Calculated properties

crystal  space group  theory  remark  result  lab value
Li2AlNbO4  P63/mmc  r²SCAN  -  volume per atom 8.8 A^3/atom  -
Cr2SiO5  I41/amd, No. 141  HSE06  -  theoretical minimum vertical gap between the valence and conduction bands 4.91 eV  -
Ca2LuSnN (calcium lutetium tin nitride)  P4/mmm, No. 123  HSE06  -  theoretical band-gap energy 0.00 eV  -
ordered AuIn0.5Ga0.5Te2 (132) surface  Pccm, No. 49  r²SCAN  -  surface energy 0.30 J m-2  -
La2W3O12 (lanthanum tungsten oxide)  C2/c, No. 15  r²SCAN  -  heat of formation -2.87 eV/atom  formation enthalpy = -4540 kJ/mol, or -2.768 eV/atom
CsCu4S3 (cesium copper sulfide)  P4/mmm, No. 123  optB86b-vdW  -  net magnetization 0.00 μB/atom  -
CaNd2Te4 (calcium neodymium telluride)  I-42d, No. 122  HSE06  4f levels left out  theoretical band-gap energy 1.70 eV  -
Mg3CdSb8  C222  r²SCAN+rVV10  -  lattice thermal conductivity along the most conductive direction at 300 K (BTE, r2SCAN) 2.89 W m⁻¹ K⁻¹  -
Mo(PO4)N  P4/n  the Bethe-Salpeter equation for an X-ray absorption spectrum (on r²SCAN's bands)  -  BSE absorption cross-section at the first N K-edge peak 7.63 Mb  -
Mg13Ni10O24 (magnesium nickel oxide)  P-1, No. 2  r²SCAN+U  -  mass density 4.86 g/cm^3; formation energy with respect to competing phases 22 meV atom⁻¹  -
Zr3C2N  P-3m1, No. 164  r²SCAN  -  volume per atom 12.8 A^3/atom  -
intermetallic Hg2Sn  P-3m1, No. 164  r²SCAN+rVV10  -  mass density 11.58 g/cm^3; formation energy with respect to competing phases 97 meV atom⁻¹; cohesive energy 1.55 eV/atom; DOS at E_F 0.39 per eV per atom  -
Ti3Si  P63/mmc  r²SCAN  -  heat of formation -0.48 eV/atom  -
VO2 (vanadium oxide)  I4/m, No. 87  r²SCAN+U  -  B_0 170 GPa  VO2 (monoclinic M1, P21/c): bulk modulus = 194 GPa (single crystal, 300 K, single-crystal XRD equation of state)
SrGeO3  P-1, No. 2  HSE06, on the structure from r²SCAN, of the electrons alone, at long wavelengths  -  HSE06 birefringence 0.018; refractive index from the HSE06 hybrid functional 1.702  -
MnMoO4 (manganese molybdenum oxide)  I41/a, No. 88  r²SCAN+U  -  max. atomic moment 4.38 μB; volume magnetization μ_0M 0.00 T; min(E_non-FM) − E_FM -3 meV per magnetic atom  -